NbGeSi2O8 (Pm) | DFT (r2SCAN) | ρ_calc: 5.318 g/cm³ | mean nearest-neighbour (NN) spacing: 1.828 angstrom | unit cell dimension a: 4.415 angstrom | unit-cell edge length b: 2.775 angstrom | lattice parameter c: 8.912 angstrom | lattice parameter β (conventional cell): 90.81 deg
MoSn2 (P6_222) | PET-OMAD-S (machine-learned potential) | ΔHf: -0.05 eV atom⁻¹
CeCuO3 (R-3c) | DFT (PBEsol) | ΔHf: -2.18 eV atom⁻¹
PdNi7Si8 (Cm), under biaxial strain of +1% in the (010) plane | MACE-MPA-0 (machine-learned potential) | strain energy per atom: 0.971 meV/atom | average in-plane stress (σxx + σyy)/2 (tensile > 0): 1.251 GPa
CrFeIr2 (Pmmm) | DFT (PBEsol) | incompressibility: 280 GPa
MoPO5 (C2/c), at 8 GPa | MACE-MPA-0 (machine-learned potential) | volume per atom: 11.5 Å^3/atom; vs measured: MoPO5 (Cc) at ambient pressure: volume 12.23 Å³/atom (300 K, diffraction)
Au2GaSn2 (Cmc2_1) | SevenNet-l3i5 (machine-learned potential) | incompressibility: 50 GPa
MgSn4N5 (Immm) | DFT (PBEsol) | ΔHf: 0.16 eV atom⁻¹
LaPdZn (Pnma), under uniaxial strain of -1% in the [001] direction | SevenNet-l3i5 (machine-learned potential) | volume per atom: 22.0 Å^3/atom
LaMn2GeSi (I4mm), collinear AFM, moments changing sign from one (100) plane to the next | DFT (r2SCAN) | net magnetization: 0.00 Bohr magnetons per atom
Pb5S3Se2 (Immm) | DFT (r2SCAN) (remark: doubtful: it includes the strain energy of another functional's geometry) | ΔHf: -0.67 eV atom⁻¹
FePd8 (I4/mmm), collinear AFM, moments changing sign from one (101) plane to the next | DFT (PBEsol) | density of electronic states g(E) within roughly 0.4 eV on either side of the Fermi level: 1.209 states/eV per atom | maximum site-projected spin moment: 3.307 μ_B | total energy with respect to the ferromagnetically initialised solution: 112.9 meV per Fe atom
Pt5SnP (P4/mmm) | DFT (r2SCAN) | unit cell dimension a: 3.955 angstrom | lattice parameter c: 7.111 angstrom | ρ_calc: 16.80 g/cm³ | mean nearest-neighbour (NN) spacing: 2.539 angstrom
TaCoSi (Cmcm) | DFT (r2SCAN) | incompressibility: 252 GPa
K2LiAgPbO4 (Cm) | hybrid DFT (HSE06) | computed Eg^dir: 1.533 eV
Au3Cu2 (P-3m1) | PBEsol+D3(BJ) | computed band gap: 0.00 eV